When a molybdenum substitutional on indium (Mo_In) in hexagonal indium mononitride (site fraction 1/18) is calculated with r2SCAN, the unit cell dimension a is 3.548 Å, the c is 5.732 Å, the average distance from the impurity site to the 4 nearest atoms is 2.004 Å and the ΔV_atom/V_atom is -0.104 %.

We ran BEEF-vdW on Ru₅Nb₂Ta in Pbam, No. 55 and found that its DOS near EF (about ±0.4 eV) is 0.574 states/eV per atom.

We ran PET-OMat-S (machine-learned potential) on SnGe3 in Pmm2 and found that its E_form is 0.04 eV/atom.

We ran PBEsol+DMFT on a (11-20) film of PdBaAs (approx. thickness 9 Å, Co instead of the outermost Pd) and found that its theoretical band-gap energy is 0.00 eV.

When Sb substituting for S in Nb2W2STe7 in P3m1 (1 in 4) is calculated with OFR2, the DOS near EF (about ±0.4 eV) is 0.523 states/eV per atom.

When In₂AgBa₂ in C2/m, No. 12 is calculated with r²SCAN+D3(BJ), the DOS near EF (about ±0.4 eV) is 0.525 states/eV per atom.

When Ce4CuPt3In2 in Amm2 is calculated with r2SCAN, the volume is 22.8 A^3/atom.

When FeZr₃(110) in P4/mmm, No. 123 (9.0 Å thin film) is calculated with PET-OMat-S (machine-learned potential), the surface energy σ is 1.37 J/m2.

When Cr₃Nb₂Ta₂ in P3m1, No. 156 is calculated with r2SCAN, the E_form is 0.12 eV/atom.

When a sheet of ordered ZrS₁.₇₅Se₀.₂₅ in Cm, No. 8 (number of layers: 3) is calculated with LDA, the E_vac − E_CBM is 5.60 eV.

We ran HSE06 on Si3GeC4 in Amm2 and found that its theoretical band-gap energy is 2.86 eV.

We ran PBEsol on Zn₄AuHf(112̄0) in P6/mmm, No. 191 (6.4 Å thin film) and found that its theoretical band-gap energy is 0.00 eV.

We ran HSE06 on a tellurium substitutional on phosphorus (Te_P) (site 4 of 4) in ordered In₀.₈₇₅Al₀.₁₂₅P in Fmm2, No. 42 (6.25% Te doping) and found that its theoretical maximum bandgap in the neighbourhood of the Fermi energy is 1.453 eV and its theoretical occupied-unoccupied gap is 0.000 eV.

When MoRbPO₅Cl(100) in P4/nmm, No. 129 (6.5 Å thin film) is calculated with PBEsol+SOC, the highest spin magnetic moment among all atomic sites is 0.828 Bohr magnetons and the maximum magnitude of the site-projected orbital moment is 0.030 Bohr magnetons.

When HfTe(112̄0) in P6̄m2, No. 187 (5.5 Å thin film) is calculated with HSEsol, the theoretical band-gap energy is 0.00 eV.

We ran PBEsol on LaYAg2 in Fm-3m and found that its volume is 24.9 A^3/atom.

When Cu₄Ni in I4/m, No. 87 is calculated with PBEsol, the volume is 11.1 A^3/atom.

When a carbon substitutional on boron (C_B) in iridium monoboride in P6̄m2, No. 187 (site fraction 1/18) is calculated with HSE06, the DOS near EF (about ±0.4 eV) is 0.254 states/eV per atom.

When Hf substituting for Al (6-fold site) in delta-Pd2Al3 in P-3m1 (1 in 27) is calculated with PBEsol, the DOS near EF (about ±0.4 eV) is 0.244 states/eV per atom.

When CoIrTiGe(100) in I4̄m2, No. 119 (7.7 Å thin film) is calculated with mBEEF, the WF is 4.46 eV.

When GaCu₂BSeS₃ in Cc, No. 9 is calculated with PET-MAD-S 1.6 (machine-learned potential), the K0 is 83 GPa.

We ran HISS+SOC on the (010) surface of Mg2ZrO4 in C2/m (5.0 Å film) and found that its theoretical band-gap energy is 2.84 eV.

We ran HSEsol on the (110) surface of Ti3W2Zn in P4/mmm (4.5 Å film) and found that its WF is 4.62 eV.

We ran HSE06 on a sheet of ordered GeS₀.₂₅Se₀.₇₅ in P2₁/m, No. 11 (number of layers: 2) and found that its electron effective mass m* is 0.19 m₀.

When HgCdZnS₃ in Cc, No. 9 is calculated with rev-vdW-DF2 (remark: doubtful: it includes the strain energy of another functional's geometry), the E_form is -0.58 eV/atom.

In the lab, undoped Pb3Mg3P2TeO14 (trigonal, P321) shows a band gap of 4.96 eV. When an arsenic substitutional on phosphorus (As_P) in Pb₃Mg₃P₂TeO₁₄ in P321, No. 150 (site fraction 1/4) is calculated with r2SCAN, the theoretical maximum bandgap in the neighbourhood of the Fermi energy is 3.893 eV and the theoretical occupied-unoccupied gap is 3.893 eV.

We ran HSE06 on AlCd₂ZnPt₄ in Fmm2, No. 42 and found that its volume is 15.7 A^3/atom.

When CdFrI₃(001) in C2/m, No. 12 (18.2 Å thin film) is calculated with PET-MAD-S 1.6 (machine-learned potential), the surface energy σ is 0.07 J/m2.

Experiment gives Pb2MoO5 (C2/m) a band gap of 4.25 eV (single crystal, optical absorption edge). When lead oxymolybdate in I4mm, No. 107 is calculated with vdW-DF-C09, the theoretical band-gap energy is 2.30 eV.

We ran HSE06 on LuNaSe₂(112̄0) in R3̄m, No. 166 (10.0 Å thin film) and found that its E_vac − E_CBM is 2.62 eV.

We ran PBEsol on the (100) surface of KAuO2 in Cmcm (6.5 Å film) and found that its ionization potential (IP) is 3.88 eV.

Measurements on UAs2 (P4/nmm) find a volume of 21.15 Å³/atom (diffraction). We ran r2SCAN on uranium diarsenide in Pnma, No. 62 and found that its volume is 22.2 A^3/atom.